Calculated properties

K (Fm-3m) by PBE -> average volume per atom 73.4 Å3/atom; vs experiment: K (Im-3m): volume = 71.77 Å³/atom (66 K, diffraction)
rock-salt hafnium(IV) carbide by PET-MAD-S 1.6 (machine-learned potential) -> average volume per atom 12.5 Å3/atom
HfTi$_{2}$VO$_{8}$ (P2, monoclinic) by MACE-MPA-0 (machine-learned potential) -> average volume per atom 11.0 Å3/atom
rhodium aluminide (P$\bar{6}$m2, hexagonal) by r²SCAN+rVV10 -> average volume per atom 13.8 Å3/atom
zinc tin nitride (R3m, rhombohedral) by PBE+D3(BJ) -> average volume per atom 13.8 Å3/atom
Cu$_{2}$PbTiO$_{4}$ (I$\bar{4}$m2, tetragonal), at 10 GPa by PBE -> average volume per atom 12.2 Å3/atom
neodymium oxysulphide (P$\bar{3}$m1, trigonal) by PBEsol -> average volume per atom 17.5 Å3/atom; vs experiment: volume = 18.31 Å³/atom (diffraction)
ordered Sn$_{1.5}$Si$_{1.5}$C (P3m1, trigonal) by PET-OMat-S (machine-learned potential) -> average volume per atom 18.3 Å3/atom